Simulation summary

1. trigonal BaBeSe₂ (#156): LDA computed VBM–CBM gap 0.7 eV
2. hexagonal GaN (#187): GW (G0W0@PBEsol) computed VBM–CBM gap 2.4 eV; vs measured: GaN (P63mc): band gap 3.34 eV
3. monoclinic Y₂HfTiO₇ (#8): r2SCAN0 computed VBM–CBM gap 5.5 eV
4. LaCuS2 (P21/c), at 8 GPa: B3LYP computed VBM–CBM gap 2.5 eV
5. rhombohedral LiAsF₆ (#148): r2SCAN computed VBM–CBM gap 5.9 eV
6. monoclinic Ag₇CuNi₄Sn₄ (#6), (010) in-plane biaxial strain of +2%: PBE computed VBM–CBM gap 0.0 eV
7. cubic GeTiO₄ (#216), at the lattice parameters of GeSiO₄: PBE0 computed VBM–CBM gap 7.8 eV
8. orthorhombic PtSi, (001) in-plane biaxial strain of -2.4%: r2SCAN computed VBM–CBM gap 0.0 eV; vs measured: unstrained PtSi (B31, Pnma): band gap 0 eV (a metal, no gap)
9. rhombohedral CsNdTe₂ (#166): PBEsol computed VBM–CBM gap 0.0 eV
10. orthorhombic Al₃B₅N₈ (#25): HSE06@PBE computed VBM–CBM gap 4.3 eV
11. tetragonal ordered Mg₀.₅Zn₀.₅O (#115), 12 GPa: PBE+D3(BJ) computed VBM–CBM gap 2.2 eV; vs measured: Mg0.5Zn0.5O (alloy, P63mc): band gap 4.5 eV (film)
12. SnSiO4 (P21/c), on the lattice of SnGeO4: PBE computed VBM–CBM gap 0.9 eV
13. InGa2N3 (R3), +1.2% biaxial strain in the (0001) plane: PBE0@PBE computed VBM–CBM gap 2.3 eV
14. tetragonal AgInTe₂ (#115), 1 GPa: MS2 (remark: doubtful: so small a gap may close between the k-points) computed VBM–CBM gap 0.1 eV; vs measured: AgInTe2 (I-42d) at ambient pressure: band gap 1.03 eV
15. tetragonal LaBiAl₂O₆ (#123), at the lattice parameters of LaBiFe₂O₆: r2SCAN computed VBM–CBM gap 3.3 eV
16. rhombohedral NiHfO₃ (#148): r2SCAN computed VBM–CBM gap 2.7 eV